Calculated properties

Crystal; Space group; Case; Theory; Remark; Result; measured
Td-WTe2; -; -; r²SCAN+D3(BJ); -; "lattice constant a 3.502 angstrom; b 6.273 angstrom; c lattice constant 14.24 angstrom; ρ 9.324 g/cm^3; average nearest-neighbor distance 2.743 angstrom; min. Te–1NN distance 2.705 angstrom"; a = 3.496, b = 6.282, c = 14.073 Å (orthorhombic Td, earlier experimental lattice parameter, on the paper's own axes), density 9.43 g/cm³ (orthorhombic, 298 K)
TiSiO4; F-43m; -; DFT (LDA); -; electron effective mass m* 3.48 mₑ; -
MnSr2O3Cl; #129; spins antiparallel between neighbouring (100) planes; DFT (LDA); -; magnetization M 0.0 Bohr magnetons per atom; -
Pb6C5Ge; #156; -; r²SCAN+rVV10; -; "ρ 9.341 g/cm^3; average nearest-neighbor distance 2.325 angstrom; lattice constant a 3.816 angstrom; c lattice constant 19.39 angstrom; avg. 1NN shell distance (Pb site) 2.315 angstrom"; -
gamma-Ge3N4; -; +1% biaxial strain parallel to (111); PET-OMat-S (machine-learned potential); -; average volume per atom 10 Å³ per atom; -
6H-SiC; -; +1% strain along the [11-20] axis, no transverse cell relaxation; GFN1-xTB (tight binding); -; calculated smallest direct gap 2.953 eV; unstrained SiC (3C, F-43m): smallest direct gap 6.0 eV (298 K)
Ga3AsSb2; #119; -2.4% uniaxial strain parallel to [001]; MACE-MPA-0+D3(BJ) (machine-learned potential); -; average volume per atom 27 Å³ per atom; -
NaLiIn2Se4; C2221; -; PBE+D3; -; calculated energy band gap 1.5 eV; -
MgCu3PdV3; #99; -2.4% biaxial strain parallel to (001); DFT (LDA); doubtful: the average over energy may be far from the value at the Fermi level itself, and can even change the other way; electronic density of states near the Fermi level (within about 0.2 eV) 0.632 states/eV per atom; -
Co4GdAs2; #136; -; PBE+U; -; average volume per atom 14 Å³ per atom; -
Zr2Al4C5; #166; -; TPSS; -; electronic density of states near the Fermi level (within about 0.4 eV) 0.171 states/eV per atom; -
AlCd3Ni3As; #25; P = 2.5 GPa; DFT-PBEsol; -; electronic density of states near the Fermi level (within about 0.2 eV) 0.366 states/eV per atom; -